Q: What does DFT-LDA give for SrAg2SiS3Se in P1?
A: The m<sub>e</sub>* is 0.23 m_0.

Task: estimate the DFT (PBEsol) result for Rb<sub>3</sub>WO<sub>3</sub>F<sub>3</sub> in R3 (+4.5% shear strain between [1-100] and [11-20]).
Answer: lowest zone-centre optic mode frequency (negative when imaginary) 41.47 cm⁻¹, average ε<sub>∞</sub> 2.539 and direction-averaged n(0) 1.593

Q: What does r2SCAN meta-GGA give for silver hexafluoroantimonate in R-3 (at 6 GPa) (remark: without LO-TO splitting)?
A: The highest optical phonon frequency at Γ is 658 cm⁻¹.

Q: What does AM05 give for Sr<sub>2</sub>N<sub>2</sub>H in C2/c?
A: The average volume per atom is 17.8 A^3/atom.

When Na2S (Fm-3m) is measured, the volume is 23.39 Å³/atom (diffraction).
Q: What does DFT (PBEsol) give for sodium sulfide in Pnma?
A: The average volume per atom is 21.0 A^3/atom.

Task: estimate the DFT (PBEsol) result for WC-type ruthenium monoboride (+2.4% biaxial strain in the (11-20) plane).
Answer: average volume per atom 10.3 A^3/atom

Task: estimate the r2SCAN meta-GGA result for Ti<sub>2</sub>InC MAX phase (-2.25% uniaxial strain along [0001], other dimensions held).
Answer: lowest zone-centre optic mode frequency (negative when imaginary) 72.50 cm⁻¹

Q: What does DFT (PBEsol) give for Mg2Zn3S4Se in Imm2?
A: The lowest zone-centre optic mode frequency (negative when imaginary) is 47.48 cm⁻¹, the average ε<sub>∞</sub> is 5.435 and the direction-averaged n(0) is 2.331.

Task: estimate the HSEsol result for CaZrIr2 in P4/mmm (remark: doubtful).
Answer: N(E) within ~0.2 eV of E<sub>F</sub> 0.328 states/eV per atom and mean Fermi speed 5.688 10⁵ m/s

Task: estimate the r2SCAN meta-GGA result for Mg<sub>2</sub>AgAlSe<sub>4</sub> in I-42m (+1.6% biaxial strain in the (001) plane).
Answer: unit-cell edge length a 6.092 Å, unit cell dimension c 11.06 Å, crystal density 4.039 g/cm³, nearest-neighbor distance averaged over all atoms 2.481 Å, min. Al–1NN distance 2.398 Å and maximum first-shell Al–neighbour separation r<sub>max</sub> 2.398 Å

Q: What does r²SCAN+rVV10 give for Mo3ZrSe8 in P-3m1?
A: The average volume per atom is 21.5 A^3/atom.

Q: What does DFT (PBEsol) give for Li<sub>2</sub>MgGeTe<sub>4</sub> in I-4 (+2% biaxial strain in the (001) plane, other dimensions held) (remark: without LO-TO splitting)?
A: The highest optical phonon frequency at Γ is 316 cm⁻¹.

Q: What does r2SCAN meta-GGA give for ordered Si<sub>0.5</sub>Sn<sub>0.5</sub> in Pmm2?
A: The computed E<sub>g</sub> is 0.54 eV.

Q: What does DFT-LDA give for AlB2-type CaSi2 in P6/mmm (at 5 GPa)?
A: The lowest zone-centre optic mode frequency (negative when imaginary) is -42.69 cm⁻¹.

Q: What does DFT (PBEsol) give for LaYMn<sub>2</sub>Ru<sub>2</sub>P<sub>4</sub> in C222?
A: The N(E) within ~0.2 eV of E<sub>F</sub> is 0.554 states/eV per atom.

Q: What does r2SCAN meta-GGA give for ordered In<sub>0.5</sub>Al<sub>1.5</sub>O<sub>3</sub> in R-3?
A: The hole eff. mass (directional harmonic avg.) is 1.960 m_0.

Q: What does HSE06 hybrid DFT give for TiRu3 in P63/mmc (on the lattice of MoRu3) (remark: without LO-TO splitting)?
A: The highest optical phonon frequency at Γ is 240 cm⁻¹.

Q: What does MS-B86bl give for FeNiCu<sub>2</sub> in I-4m2?
A: The net magnetization is 0.94 μB/atom.

Q: What does DFT (PBEsol) give for LiZrIn<sub>6</sub> in P4/mmm?
A: The N(E) within ~0.2 eV of E<sub>F</sub> is 0.395 states/eV per atom.

Q: What does r2SCAN meta-GGA give for SnIrF<sub>6</sub> in R-3 (on the lattice of PbIrF6)?
A: The net magnetization is 0.12 μB/atom.

Q: What does r2SCAN meta-GGA give for Ti3Co2IrAl6 in Cmmm?
A: The N(E) within ~0.4 eV of E<sub>F</sub> is 0.638 states/eV per atom, the highest Γ-point phonon frequency of the simulation cell is 383.6 cm⁻¹ and the E<sub>mix</sub> (ref. TiCoAl<sub>2</sub> and TiIrAl<sub>2</sub>, both P4/mmm) is 0.272 meV/atom.

Task: estimate the DFT-LDA result for Ag<sub>3</sub>VTe<sub>4</sub> in P-43m.
Answer: E<sub>f</sub> -0.08 eV atom⁻¹

Q: What does HSE06 hybrid DFT give for Hf<sub>3</sub>Ti<sub>3</sub>Fe<sub>4</sub>Ni<sub>2</sub> in I4/mmm?
A: The N(E) within ~0.4 eV of E<sub>F</sub> is 0.473 states/eV per atom and the highest Γ-point phonon frequency of the simulation cell is 276.4 cm⁻¹.

Measurements on LiTaO3 (R3c) find a static permittivity of 45 (single crystal).
Task: estimate the r2SCAN meta-GGA result for LiTaO3 in P-1.
Answer: static relative permittivity 12.9